Calculated properties

When Cr2N3V4 (C2) is calculated with PBEsol, the lowest Γ-point phonon frequency excluding acoustic modes (imaginary reported as negative) is 179.2 cm⁻¹.
We ran AM05 on In3PS3 (Cm) and found that its formation energy per atom is -0.43 eV/atom.
We ran LDA on Au2Ti (I4/mmm) and found that its average volume per atom is 16.1 Å3/atom. In experiments on Au2Ti (I4/mmm), the volume is 16.74 Å³/atom (diffraction).
When 1T-Se2Sn (P-3m1) is calculated with PET-OMat-S+D3(BJ) (machine-learned potential), the average volume per atom is 25.7 Å3/atom. As measured, Se2Sn (P-3m1) has a volume of 25.64 Å³/atom (diffraction).
When Al3Cl4O4V (Fmm2) is calculated with r²SCAN+D3(BJ), the maximum atom-resolved spin moment is 1.607 μ_B.
We ran DD-r²SCANH on N3NaZr2 (P-3m1) and found that its calculated Eg is 3.06 eV.
We ran r2SCAN on Cu2S2Se2SnZn (Fmm2) (remark: without LO-TO splitting) and found that its maximum zone-center phonon frequency (no LO-TO splitting) is 316 cm⁻¹.
When InGa2NAs2 (Imm2) (+2.25% shear strain between [100] and [001]) is calculated with r2SCAN, the lowest Γ-point phonon frequency excluding acoustic modes (imaginary reported as negative) is 63.08 cm⁻¹.
When CaGeO3 perovskite (Pnma) (+1% uniaxial strain along [001], other dimensions held) is calculated with LDA, the calculated direct band gap is 2.179 eV.
We ran SCAN on Pt (Fm-3m) (+1% uniaxial strain along [001]) and found that its average volume per atom is 14.8 Å3/atom. In the lab, unstrained Pt (Fm-3m) shows a volume of 15.09 Å³/atom (diffraction).
We ran HSE06 on ordered Mg0.5Zn0.5SiSb1.5P0.5 (P1) (uniaxial [001] strain of +0.8%) and found that its lowest Γ-point phonon frequency excluding acoustic modes (imaginary reported as negative) is 62.69 cm⁻¹.
We ran r²SCAN+D3(BJ)-ATM on CsH6IrKRb (F-43m) and found that its average electronic part of the relative permittivity is 3.304, its zero-frequency electronic refractive index (directional average) is 1.818 and its signed birefringence (nε − nω) is 0.000.
We ran r²SCAN-L on AgAu (P4/nmm) and found that its formation energy per atom is -0.04 eV/atom. In experiments on Ag0.5Au0.5 (alloy, Fm-3m), the formation enthalpy is -0.95 kcal/mol (solid solution).
When CdCu4O6Sr (Pmm2) (+1.2% (001) biaxial strain) is calculated with AM05+U, the electronic DOS in a window of about ±0.4 eV centered on the Fermi energy is 0.295 states/eV per atom.
We ran PBEsol on Ba2Rh (P-3m1) (remark: without LO-TO splitting) and found that its maximum zone-center phonon frequency (no LO-TO splitting) is 107 cm⁻¹.
When CuRhScSi (F-43m) is calculated with HSE06, the electronic DOS in a window of about ±0.2 eV centered on the Fermi energy is 0.417 states/eV per atom and the ⟨vF⟩ is 5.561 10⁵ m/s.
We ran B3PW91 on ordered Ga0.8Al0.2Sb (Imm2) (under +2.25% shear between [001] and [010]) and found that its calculated Eg is 1.02 eV. Measurements on Ga0.8Al0.2Sb (alloy, F-43m) find a band gap of 0.94 eV (300 K, cast ingot, p-type 8.6e17 to 2.8e18 cm-3, optical).
When RuScZnZr (F-43m) is calculated with r2SCAN, the formation energy per atom is -0.49 eV/atom.
When antifluorite Mg2Si (-2% (111) biaxial strain) is calculated with r2SCAN, the average volume per atom is 20.4 Å3/atom. As measured, unstrained Mg2Si (Fm-3m) has a volume of 21.22 Å³/atom (diffraction).
When In2B4As3Sb3 (P3m1) is calculated with HSE06, the average volume per atom is 20.3 Å3/atom.
When Hf2TiAl (P4/mmm) is calculated with MACE-MPA-0 (machine-learned potential), the formation energy per atom is -0.23 eV/atom.
When LaPSeSr (R3m) (+0.8% (0001) biaxial strain) is calculated with PBEsol (remark: doubtful), the average electronic part of the relative permittivity is 8.930 and the zero-frequency electronic refractive index (directional average) is 2.988.
We ran r²SCAN+D3(BJ) on tetragonal scheelite BiO4V and found that its average electronic part of the relative permittivity is 6.500, its zero-frequency electronic refractive index (directional average) is 2.550 and its signed birefringence (nε − nω) is -0.202. In the lab, BiO4V (phase not stated) shows a refractive index of 2.45 (at 670 nm, mean index).
We ran r2SCAN on CsRbGeBr4 (I4mm) (+2% biaxial strain in the (110) plane) and found that its average volume per atom is 38.9 Å3/atom.
We ran MACE-MPA-0 (machine-learned potential) on Pb4CdS3Se2 (R3m) and found that its Hill shear modulus is 17.99 GPa, its Hill-averaged Young's modulus is 48.02 GPa, its elastic stiffness constant C11 is 68.21 GPa, its elastic stiffness constant C12 is 39.95 GPa, its elastic stiffness constant C13 is 37.83 GPa and its elastic stiffness constant C33 is 68.22 GPa.
When GeMn2SiY (I4mm) is calculated with HSE06 (remark: doubtful), the average volume per atom is 18.4 Å3/atom.
When ordered Hg0.8Mg0.2S0.8Te0.2 (Imm2) is calculated with PBEsol (remark: without LO-TO splitting), the maximum zone-center phonon frequency (no LO-TO splitting) is 341 cm⁻¹.
When Mg3S2Se (Immm) is calculated with LDA, the average volume per atom is 18.2 Å3/atom.
When CuPS (Pnma) is calculated with OFR2, the electronic DOS in a window of about ±0.4 eV centered on the Fermi energy is 0.095 states/eV per atom.
When AgEuFSe (P4/nmm) is calculated with PBEsol, the lowest Γ-point phonon frequency excluding acoustic modes (imaginary reported as negative) is 48.18 cm⁻¹.
When S4Sn3Te2 (P3m1) is calculated with sX-LDA, the calculated Eg is 0.00 eV.
When F6NiPt (R-3) is calculated with BLYP, the average volume per atom is 12.8 Å3/atom. As measured, F6NiPt (R-3) has a volume of 12.00 Å³/atom (diffraction).